Computed values

Sr2CaBr6 (C2/m), +0.75% uniaxial strain along [001] by HSE06+D3 → average volume per atom 35 Å³ per atom
Ta$_{4}$VW (C2/m) by r²SCAN → average volume per atom 17 Å³ per atom
CoCuO$_{4}$ (I4$_{1}$md), at 8 GPa by HSE → average volume per atom 9 Å³ per atom
Mn$_{5}$Ir$_{4}$ (I4/mmm), at 3 GPa by HSE12s (remark: not the ground state; doubtful) → average volume per atom 15 Å³ per atom
rock-salt InAs (Fm-3m), at 1 GPa by DFT-LDA → average volume per atom 22 Å³ per atom; vs observed: InAs (F-43m) at ambient pressure: volume 27.79 Å³/atom (diffraction)
Ca$_{3}$Cu$_{7}$MgZn (R-3m), R-3m ordering, 100% unlike pairs by PET-OMat-S (machine-learned potential) → average volume per atom 17 Å³ per atom
bct indium, +3% [001] uniaxial strain by SCAN → average volume per atom 26 Å³ per atom; vs observed: unstrained In (I4/mmm): volume 26.14 Å³/atom (diffraction)
indium nitride (R3m) by r²SCAN → average volume per atom 16 Å³ per atom; vs observed: InN (P63mc): volume 15.39 Å³/atom (diffraction)
barium iron tantalate (P4/mmm), -1.6% biaxial strain parallel to (001) by BLYP (remark: not the ground state) → average volume per atom 14 Å³ per atom
ZrCu$_{4}$Mg (F-43m) by r2SCAN-L → average volume per atom 15 Å³ per atom
AlSiSb (P3m1), +1.5% biaxial strain in the (11-20) plane by GGA-PBEsol → average volume per atom 27 Å³ per atom
Ti$_{2}$Ta$_{2}$Nb$_{2}$C$_{3}$ (C2/m), +0.75% biaxial strain parallel to (001) by r²SCAN → average volume per atom 14 Å³ per atom
In$_{5}$N$_{3}$As$_{2}$ (C2) by SevenNet-0 (machine-learned potential) → average volume per atom 21 Å³ per atom
Np (Im-3m) by CHGNet 0.3.0 (machine-learned potential) → average volume per atom 18 Å³ per atom; vs observed: Np (Pnma): volume 19.22 Å³/atom (diffraction)
Sr$_{3}$Ta$_{2}$TiO$_{9}$ (P-3m1) by DFT-LDA → average volume per atom 12 Å³ per atom
Rb$_{2}$NiF$_{5}$ (P4/mmm), magnetic moments reversed on every other (110) plane by GGA-PBEsol → average volume per atom 18 Å³ per atom